Calculated properties

r²SCAN+rVV10 gives ZnNiP2S6 (P2/m, monoclinic) an enthalpy of formation of -0.48 eV per atom.
the study of a defect (r²SCAN, against HSE06's band edges) gives Na on the Ca site (NaCa) in Ba3Ca4H12BrCl (P-6, hexagonal) a dopant formation energy at mid-gap of 1.23 eV.
r2SCAN meta-GGA gives BaIr2O6 (R3, rhombohedral) a B_0 of 90 GPa.
r2SCAN meta-GGA predicts that Yb2Ta6C7 (P-3m1, trigonal) has a shear modulus G of 69 GPa and a Young's modulus of 185 GPa.
r²SCAN+U gives manganese(II) orthovanadate (P4332, cubic) a max. atomic moment of 4.13 Bohr magnetons, a magnetization of 0.00 T and an energy change from FM to the most stable non-FM ordering of -11 meV per magnetic atom. Experimentally, Mn3V2O8 (Cmce) has an ordered moment of 3.9 μB (for Mn, 3.04 K, neutron powder diffraction).
an estimate of Ce³⁺'s light (r²SCAN+U ΔSCF and a learned potential's force constants, scaled to measurement) predicts that H-lanthanum orthoborate has an est. Ce(III) 5d-to-4f transition energy in emission of 3.47 eV.
LAK predicts that Sr18Zn35Si3P34 (P3m1, trigonal) has an enthalpy of formation of -0.79 eV per atom.
r²SCAN+rVV10 gives GeSbO3(AsO4) (P21, monoclinic) a mass density of 4.47 g/cm³, a formation energy with respect to competing phases of 67 meV atom⁻¹ and an energy of cohesion of 4.49 eV per atom.
r²SCAN+U gives Rb2Ni2(SO4)3 (P213) a minimum swap energy ΔE_swap over pairs of unlike atoms of 1.89 eV.
r2SCAN meta-GGA predicts that the (101) surface plane of gadolinium digermanate (P41212, tetragonal) has a surface energy σ of 1.25 J m-2.
r2SCAN meta-GGA predicts that AgTa2Re2O12 (C2, monoclinic) has a mean atomic volume of 13.2 Å³/atom.
r²SCAN+D4 gives dibismuth tritelluride (P-3c1, trigonal) an interlayer sliding barrier of 0.53 meV Å⁻² and an interlayer slip barrier (harder-to-shear interface if there are two) of 0.53 meV Å⁻².